First-principles data

## SnZrS4 (space group P2/m)
B3LYP results
computed direct band gap: 1.805 eV

## SiGe2N4 (010) surface (space group P21/m), 7.6 Å slab
PBE0@PBE results
computed direct band gap: 2.929 eV

## GeSi3 (space group P3m1), (11-20) surface, 3.8 Å film, hydrogen-capped
LDA results
computed direct band gap: 3.008 eV

## PbSe (space group Cmcm), sheet, 3 layers
PBE results
computed direct band gap: 1.008 eV
observed: bulk PbSe (rocksalt, Fm-3m): smallest direct gap 0.29 eV (300 K, direct)

## ZnMgO2 (11-20) surface (space group P-6m2), 7.0 Å slab
HSE06@PBE results
computed direct band gap: 4.080 eV
observed: ZnMgO2 (alloy, P63mc): band gap 4.5 eV (film)

## Cd2SeTe (11-20) surface (space group R3m), 6.7 Å slab
HSE06@PBE results
computed direct band gap: 2.165 eV

## MgZn2Te3 (space group P3m1), (11-20) surface, 4.4 Å film
PBE results
computed direct band gap: 2.718 eV

## rutile HfO2 (space group P42/mnm), (001) surface, 4.8 Å film
HSEsol results
computed direct band gap: 3.960 eV
observed: bulk HfO2 (phase not stated): smallest direct gap 5.9 eV

## rock-salt lithium chloride (110) surface, 8.9 Å slab
HSE06@PBE results
computed direct band gap: 6.256 eV
observed: bulk LiCl (rock salt, Fm-3m): band gap 9.4 eV (mostly low-temperature values)

## hafnium zirconate (100) surface (space group Pmmn), 7.1 Å slab
PBE0@PBE results
computed direct band gap: 6.226 eV

## InGaP2 (space group P3m1), (11-20) surface, 6.0 Å film
HSE06@PBE results
computed direct band gap: 2.116 eV
observed: bulk Ga0.5In0.5P (alloy, F-43m): band gap 1.9 eV (298 K, direct, random alloy (disordered Ga/In))

## W2SSe3 (space group P2/m), sheet, 1 layer
HSE06@PBE results
computed direct band gap: 2.192 eV

## cubic dimagnesium stannide (111) surface, 15.6 Å slab
PBE results
computed direct band gap: 0.922 eV
observed: bulk Mg2Sn (Fm-3m): smallest direct gap 1.2 eV

## GeSiO4 (space group Cmmm)
PBE+D3 results
computed direct band gap: 2.646 eV

## alpha-germanium(II) selenide (space group Pnma), 2D sheet, number of layers: 2
GLLB-SC results
computed direct band gap: 1.762 eV
observed: GeSe (Pnma): smallest direct gap 1.52 eV (nanostructure, 4 layers, diffuse reflectance)

## GaInS2 (space group P63mc)
r2SCAN results
computed direct band gap: 1.406 eV

## GaInTe5 (100) surface (space group I-4), 11.9 Å slab
PBEsol results
computed direct band gap: 0.996 eV

## cesium dichloroiodate (10-10) surface (space group R-3m), 3.6 Å slab
HSE06@PBE results
computed direct band gap: 4.038 eV

## Ga4AlP5 (space group R3m), (11-20) surface, 5.8 Å film
r2SCAN results
computed direct band gap: 0.836 eV

## orthorhombic zinc silicon nitride (100) surface, 5.3 Å slab
PBE results
computed direct band gap: 2.368 eV

## Al4GaP4As (11-20) surface (space group R3m), 3.9 Å slab
PBEsol results
computed direct band gap: 2.180 eV

## AlN (space group F-43m)
HSE06@PBE results
computed direct band gap: 5.508 eV
observed: AlN (F-43m): smallest direct gap 5.93 eV (film, spectroscopic ellipsometry)

## Ti2CO2 (space group I-4m2), (100) surface, 9.8 Å film
PBEsol results
computed direct band gap: 0.181 eV

## α-cristobalite GeO2 (space group P41212)
HSE06 results
computed direct band gap: 5.106 eV
observed: GeO2 (rutile, P42/mnm): band gap 4.68 eV (10 K, optical absorption)